Simulation summary

| Compound | Symmetry | Case | lab value | Theory | Remark | Result |
|---|---|---|---|---|---|---|
| hexagonal TaSSe | P6₃mc | - | - | PBE+D3(BJ) | - | unit cell dimension a 3.362 Å; cell length c 12.37 Å; ρ_calc 8.005 g cm⁻³; nearest-neighbor distance averaged over all atoms 2.509 Å; average interlayer spacing 6.186 Å |
| β-gallium(III) selenide | - | - | a = 6.66 Å (diffraction structure determination, on the paper's own axes) | PBEsol | - | unit cell dimension a 6.664 Å; b-axis lattice constant 11.66 Å; cell length c 6.653 Å; ρ_calc 5.109 g cm⁻³; nearest-neighbor distance averaged over all atoms 2.400 Å; conventional unit cell angle β 108.9 deg |
| tetragonal ordered Ta₀.₅Nb₀.₅Ru | P4/mmm | - | - | r2SCAN | - | unit cell dimension a 3.048 Å; cell length c 6.839 Å; ρ_calc 12.44 g cm⁻³; nearest-neighbor distance averaged over all atoms 2.712 Å; minimum atomic pair distance r_min 2.670 Å |
| ordered FeS₀.₅Te₀.₅ | - | freestanding sheet | - | PBE | doubtful | unit cell dimension a 3.723 Å; nearest-neighbor distance averaged over all atoms 2.245 Å; z_max − z_min of the atomic positions 2.749 Å; mean interatomic distance between tellurium and its 4 nearest neighbouring atoms 2.483 Å |
| monoclinic Li₅TaO₅ | C2/m | W_Ta defect, sublattice concentration 1/6 | - | PBEsol | - | unit cell dimension a 9.697 Å; b-axis lattice constant 3.989 Å; cell length c 5.786 Å; average nearest-neighbor distance at the 6-coordinate dopant site 1.968 Å; atomic volume change ΔΩ/Ω_0 -0.299 % |
| trigonal TiMoS₂Se₂ | P3m1 | As_S defect (next to 3 Mo), sublattice concentration 1/8 | - | rVV10 | - | unit cell dimension a 3.388 Å; cell length c 12.42 Å; average nearest-neighbor distance at the 3-coordinate dopant site 2.579 Å; atomic volume change ΔΩ/Ω_0 0.254 % |
| In4YGaAl6N12 | P1 | - | - | PBEsol | - | unit cell dimension a 6.323 Å; b-axis lattice constant 6.594 Å; cell length c 8.433 Å |
| HfZrTi2Si4 | P-1 | - | - | r2SCAN | - | unit cell dimension a 5.146 Å; b-axis lattice constant 6.760 Å; cell length c 7.404 Å |
| cubic tungsten dinitride | Fd3̄m | Ge_N defect, sublattice concentration 1/16 | - | PBE | - | unit cell dimension a 8.723 Å; average nearest-neighbor distance at the 2-coordinate dopant site 2.382 Å; atomic volume change ΔΩ/Ω_0 5.217 % |
| GeSi9C2 | Cm | Al substituting for Si (site 4 of 9), 1 in 18 | - | r2SCAN | - | unit cell dimension a 18.95 Å; b-axis lattice constant 3.543 Å; cell length c 6.305 Å; d_avg (doped site to nearest atom) 1.973 Å; atomic volume change ΔΩ/Ω_0 0.391 % |
| WMoO6 | Amm2 | - | - | PBE | - | unit cell dimension a 7.450 Å; b-axis lattice constant 5.559 Å; cell length c 5.598 Å |
| SnSSe | P21/m | - | - | PBE+D3(BJ) | - | unit cell dimension a 5.926 Å; b-axis lattice constant 3.758 Å; cell length c 6.493 Å |